First-principles data

With r2SCAN+U, with HSE06's ε∞, we obtain for CuNb2O6 (Pbcn) a maximum phonon frequency ω_max at Γ (with NAC) of 925 cm^-1 and a maximum refractive index n over all polarization directions of 2.24.
Calculations on CsCo3O6 (C2/m) with r2SCAN yield an atomic volume of 14.3 Å³ per atom.
With r2SCAN+rVV10, we obtain for the GdPdSi3 (100) surface (I4mm) a vacuum work function of 4.11 eV.
Calculations on Rb2CdSiSe4 (I-42m) with HSE06 yield a computed lowest direct bandgap of 3.43 eV.
With r2SCAN, we obtain for Zr4CN (Imma) (remark: the magnetic order is undecided) a largest atomic magnetic moment of 0.04 Bohr magnetons, a saturation magnetic polarisation J_s of 0.05 T, a magnitude of the spin polarization at the Fermi level of 34 % and an energy advantage of parallel spin alignment over the best alternative arrangement of 4 meV per magnetic atom.
With r2SCAN, with independent particles, we obtain for CuSi (Immm) a 365 nm k value of the film of 2.40 and a film refractive index at 365 nm of 2.22.
With r2SCAN, we obtain for Rh4Si3As (Pm) an incompressibility of 198 GPa.
With r2SCAN, we obtain for Ca2La2MgTi3O12 (P1) a r2SCAN Boltzmann-transport lattice thermal conductivity κ_l along the best-conducting direction at 300 K of 2.74 W m⁻¹ K⁻¹.
Calculations on La2NiTiO6 (P21/m) with r2SCAN+U yield an E_form of -3.23 eV atom⁻¹.
With Boltzmann equation in r2SCAN+rVV10, with Hg's mass set to 65.4, we obtain for ordered Hg0.25Zn0.75Te (I-42m) (temperature: 300, mass of: Hg, mass: 65.4) an off-diagonal share of the phonon thermal conductivity at 300 K from r2SCAN Boltzmann transport with one atomic species assigned a different mass of 2.19 %, a 4-phonon to total scattering rate ratio τ_4ph⁻¹/τ_tot⁻¹ for heat-carrying modes with one element's mass rescaled (phonon BTE, r2SCAN, 300 K) of 30.8 %, a mean free path Λ_50 at which the normalized cumulative κ_lat reaches 0.5 (r²SCAN BTE, one element's mass modified, T = 300 K) of 134.2 nm, a BTE-calculated LTC along the a axis at 300 K using r2SCAN with one element assigned a different mass of 6.05 W m⁻¹ K⁻¹, a b-axis lattice thermal conductivity at 300 K (BTE, r2SCAN) with the atomic mass of one element changed of 6.05 W m⁻¹ K⁻¹ and a phonon thermal conductivity in the c direction at 300 K from the BTE with r2SCAN force constants and one element assigned a different mass of 5.28 W m⁻¹ K⁻¹.
With HSE06, we obtain for alpha-PbO (P4/nmm) a computed lowest direct bandgap of 3.23 eV. As measured, PbO (P4/nmm) has a smallest direct gap of 2.84 eV (300 K, optical absorption).
Calculations on ordered AgIn0.5Ga0.5Se2 (I-4) with HSE06 yield a computed lowest direct bandgap of 1.18 eV, a crystal density of 5.58 g/cm³ and an E_hull (compound itself excluded from the hull) of 1 meV atom⁻¹. Experimentally, AgIn0.5Ga0.5Se2 (alloy, I-42d) has a band gap of 1.4 eV (optical transmission edge).
Calculations on the CuCdGaS3 (010) surface (Cm) with r2SCAN+rVV10 yield a γ_surf of 0.59 J m⁻².
With r2SCAN, we obtain for tetragonal tantalum oxyphosphate (remark: without LO-TO splitting) a highest phonon wavenumber at q = 0 (without LO–TO splitting) of 1181 cm^-1.
Calculations on HgCd4S5 (R3m) (temperature: 300) with Boltzmann equation in PET-MAD, on a structure that the potential relaxed and DFT didn't yield a direction-averaged lattice thermal conductivity at 300 K from the phonon BTE with a machine-learning interatomic potential of 2.34 W m⁻¹ K⁻¹, a MLIP-BTE lattice thermal conductivity κ_L in the best-conducting direction at 300 K of 2.91 W m⁻¹ K⁻¹, a smallest principal value of the MLIP-based BTE lattice thermal conductivity tensor at 300 K of 1.21 W m⁻¹ K⁻¹, a κ_L anisotropy (max/min) at 300 K from the phonon BTE with an ML potential of 2.42, a κ_L,avg (300 K, isotopically pure, BTE, MLIP) of 2.39 W m⁻¹ K⁻¹ and a mean frequency-normalised phonon linewidth at 300 K from MLIP-based Boltzmann transport of 3.33 %.
Calculations on V7Ge (Im-3m) with r2SCAN+rVV10 yield an E_form of -0.19 eV atom⁻¹.
Calculations on HfZrN (Pmn21) with r2SCAN yield a crystal density of 9.99 g/cm³, an E_hull (compound itself excluded from the hull) of 3 meV atom⁻¹, an atomisation energy per atom of 6.98 eV atom⁻¹ and an electronic density of states at the Fermi level N(E_F) of 0.42 per eV per atom.
With HSE06, we obtain for chalcopyrite CuBSe2 (I-42d) a computed lowest direct bandgap of 2.40 eV and a computed SOC-corrected band gap of 2.36 eV.
With r2SCAN, we obtain for CsSbSe2 (P21/c) a magnetization M of 0.00 μ_B/atom.
With HSE06, we obtain for neodymia (Nd2O3) (P-3m1) an E_form of -3.44 eV atom⁻¹. Experiment gives it a formation enthalpy of -1809.4 kJ/mol (298 K).
With r2SCAN, for the best-conducting or the mean polarisation, we obtain for Fe3Co3Si2 (R3m) a first plasmon energy E_p (best-conducting or mean polarisation) of 1.10 eV.
Calculations on MgGa2SiN4 (I-42m) with r2SCAN+rVV10 yield a magnetization M of 0.00 μ_B/atom.
With r2SCAN, we obtain for the CaCu2O2 (100) surface (P41212) a γ_surf of 0.83 J m⁻².
With r2SCAN, we obtain for Sc2Rh3Au3 (P4mm) a magnetization M of 0.00 μ_B/atom.